We ran DFT-PBEsol on Ge3O8Si (space group P2) ((100) in-plane biaxial strain of -0.75%) and found that its atomic volume is 9 Å^3/atom.
We ran DFT-r2SCAN on TaWAl10 (space group P312) (+1.2% uniaxial strain along [11-20]) and found that its atomic volume is 16 Å^3/atom.
We ran DFT-PBEsol on Al3Nb2Ti3 (space group P6_3/mcm) and found that its atomic volume is 17 Å^3/atom.
When zinc-blende AlAs (space group F-43m) (+0.75% biaxial strain in the (001) plane) is calculated with PET-OMat-S (machine-learned potential), the atomic volume is 24 Å^3/atom. As measured, unstrained AlAs (F-43m) has a volume of 22.67 Å³/atom (diffraction).
When SrPbTi2O6 (space group Pmm2) (at 8 GPa) is calculated with PET-MAD-S 1.6 (machine-learned potential), the atomic volume is 12 Å^3/atom.
We ran DFT-PBEsol on Sr2TiCoO6 (space group P4/mmm) and found that its atomic volume is 11 Å^3/atom.
When AsBaCaI (space group Pmm2) is calculated with DFT-PBE, the atomic volume is 49 Å^3/atom.
We ran PBE+D3(BJ) on S7SeW4 (space group Cm) and found that its atomic volume is 18 Å^3/atom.
When AsPtSr (space group P6_3/mmc) (-1.2% uniaxial deformation along [1-100]) is calculated with DFT-PBE, the atomic volume is 24 Å^3/atom.
We ran DFT-r2SCAN on N3SiZr2 (space group P-3m1) and found that its atomic volume is 11 Å^3/atom.
We ran MACE-MPA-0 (machine-learned potential) on rutile-type CaBr2 (space group P42/mnm) (+2% uniaxial strain along [110]) and found that its atomic volume is 35 Å^3/atom. Experimentally, unstrained CaBr2 (Pnnm) has a volume of 32.74 Å³/atom (diffraction).
We ran PET-OMat-S (machine-learned potential) on Fe6Ge6Hf (space group P6/mmm) and found that its atomic volume is 14 Å^3/atom. Experiment gives Fe6Ge6Hf (P6/mmm) a volume of 13.47 Å³/atom (diffraction).
We ran DFT (LDA) on 312 MAX phase C2GeTi3 and found that its atomic volume is 12 Å^3/atom.
We ran LAK on N5NbTi3Zr (space group I4mm) and found that its atomic volume is 11 Å^3/atom.
When bcc Cs is calculated with DFT-PBE, the atomic volume is 117 Å^3/atom. Measurements on Cs (Im-3m) find a volume of 111.66 Å³/atom (78 K, diffraction).
When beta-Sn (space group I41/amd) (-3% biaxial strain in the (001) plane) is calculated with TPSS, the atomic volume is 26 Å^3/atom. When unstrained Sn (I41/amd) is measured, the volume is 27.05 Å³/atom (diffraction).
We ran PET-MAD-S 1.6+D3(BJ) (machine-learned potential) on In2TeSe (space group R3m) and found that its atomic volume is 32 Å^3/atom.
When NZr3 (space group R-3c) ((0001) in-plane biaxial strain of -0.75%) is calculated with DFT-r2SCAN, the atomic volume is 18 Å^3/atom.
We ran DFT-PBEsol on Y2GeMoS8 (space group I-4m2) (-3% biaxial strain in the (001) plane) and found that its atomic volume is 23 Å^3/atom.
We ran DFT-PBEsol on spinel CuRh2Se4 and found that its atomic volume is 19 Å^3/atom.
When AlMoOs2 (space group Fm-3m) is calculated with DFT-PBEsol, the atomic volume is 14 Å^3/atom.
When NiSi4Ti3 (space group Pm) (+0.75% uniaxial deformation along [001]) is calculated with DFT-PBE, the atomic volume is 14 Å^3/atom.
We ran rigid-ion Morse (force field) on MgO2Zn (space group R-3m) (+2% uniaxial deformation along [0001]) and found that its atomic volume is 9 Å^3/atom.
When Al2AsP (space group Pm) (-0.8% uniaxial deformation along [010]) is calculated with GFN1-xTB (tight binding), the atomic volume is 21 Å^3/atom.
When HfNi2Si2 (space group I4/mmm) ((100) in-plane biaxial strain of +1%) is calculated with PET-MAD-S 1.6 (machine-learned potential), the atomic volume is 13 Å^3/atom.
We ran DFT-PBEsol on CoCu2Se4Sn (space group Fmm2) (at a pressure of 4.5 GPa) and found that its atomic volume is 21 Å^3/atom. In experiments on CoCu2Se4Sn (I-42m) at ambient pressure, the volume is 22.72 Å³/atom (diffraction).
When Co4Li3O8Sb (space group C2/m) is calculated with PBE+U, the atomic volume is 10 Å^3/atom.
We ran PET-OMAD-S (machine-learned potential) on NTa (space group P6_3/mmc) and found that its atomic volume is 11 Å^3/atom. When it is measured, the volume is 9.89 Å³/atom (diffraction).
When SnPbZr2O6 (space group Pmm2) (-0.75% uniaxial strain along [010]) is calculated with DFT-PBE, the atomic volume is 15 Å^3/atom.
We ran CHGNet 0.3.0 (machine-learned potential) on half-Heusler TaFeSb (space group F-43m) and found that its atomic volume is 18 Å^3/atom.
We ran MACE-MPA-0+D3(BJ) (machine-learned potential) on Al2Ga5InN8 (space group I-4m2) ((001) in-plane biaxial strain of -0.5%) and found that its atomic volume is 12 Å^3/atom.
We ran DFT-r2SCAN on B1 PbS and found that its atomic volume is 27 Å^3/atom. When it is measured, the volume is 26.06 Å³/atom (250 K, diffraction).